TiNaNCl [R3m, rhombohedral]
functional: revPBE
volume per atom: 16 Å^3/atom

MoSi2 [Fm-3m, cubic]
functional: BLYP
volume per atom: 18 Å^3/atom
experimental value: MoSi2 (I4/mmm): volume 13.42 Å³/atom (diffraction)

rhombohedral TaBiBa2O6
functional: CHGNet 0.3.0 (machine-learned potential)
volume per atom: 16 Å^3/atom

AgLiF2 [R-3m, rhombohedral]
functional: SevenNet-0 (machine-learned potential)
volume per atom: 13 Å^3/atom

Ni3Cu3Sn2 [Pm]
functional: PET-MAD-S 1.6 (machine-learned potential)
volume per atom: 13 Å^3/atom

Zn7MnAs4 [P-42m], at 1 GPa
functional: PBE
volume per atom: 19 Å^3/atom

NiCd2ZnSe4 [Pm]
functional: PBE
volume per atom: 26 Å^3/atom

TiMo6 [Fmmm], -1.6% biaxial strain in the (010) plane
functional: PBEsol
volume per atom: 15 Å^3/atom

GaAlAs2 [Pmc21]
functional: PBEsol
volume per atom: 23 Å^3/atom

Sn3TiS7Te [R3m, rhombohedral], (0001)-plane biaxial strain: +1.5%
functional: PBE
volume per atom: 25 Å^3/atom

NbBiLi2O6 [P4/m, tetragonal], under 16 GPa
functional: PBEsol
volume per atom: 11 Å^3/atom

InGaAl2N4 [P-42m], -0.5% biaxial strain in the (001) plane
functional: PBEsol
volume per atom: 12 Å^3/atom

Al5Cu3 [Pmm2, orthorhombic]
functional: PET-OMat-S (machine-learned potential)
volume per atom: 14 Å^3/atom

cubic Ti2C
functional: PBEsol
volume per atom: 13 Å^3/atom

ZnTiI6 [R-3]
functional: LDA
volume per atom: 31 Å^3/atom

Al2Ni2CoNb [Amm2, orthorhombic]
functional: MACE-MPA-0 (machine-learned potential)
remark: doubtful: it relaxed to a cell whose proportions differ from the given one's by over 8%
volume per atom: 13 Å^3/atom

InMgLi2 [Fm-3m, cubic]
functional: rev-vdW-DF2
volume per atom: 19 Å^3/atom

GaScO3 [P6_3/mmc, hexagonal]
functional: PBE
volume per atom: 12 Å^3/atom

ZrHf3N2 [Amm2, orthorhombic], (100)-plane biaxial strain: +0.75%
functional: SevenNet-l3i5 (machine-learned potential)
volume per atom: 16 Å^3/atom

NbTaGa2N4 [P3m1, trigonal], P3m1-type order, 20% pairs of dissimilar atoms
functional: PBE
volume per atom: 13 Å^3/atom

CaF2-type NiSi2, -1.2% uniaxial strain parallel to [001]
functional: PBE
volume per atom: 13 Å^3/atom
experimental value: unstrained NiSi2 (Fm-3m): volume 13.17 Å³/atom (diffraction)

Ga4Ta2ScYAs4 [C222, orthorhombic], -1% uniaxial strain parallel to [100]
functional: MACE-MPA-0 (machine-learned potential)
volume per atom: 17 Å^3/atom

Mn6InGaC2 [P4/mmm], +1.5% biaxial strain in the (001) plane
functional: PBE
volume per atom: 12 Å^3/atom

Cu3Ni3Sb2 [Pmm2, orthorhombic]
functional: PBEsol
volume per atom: 13 Å^3/atom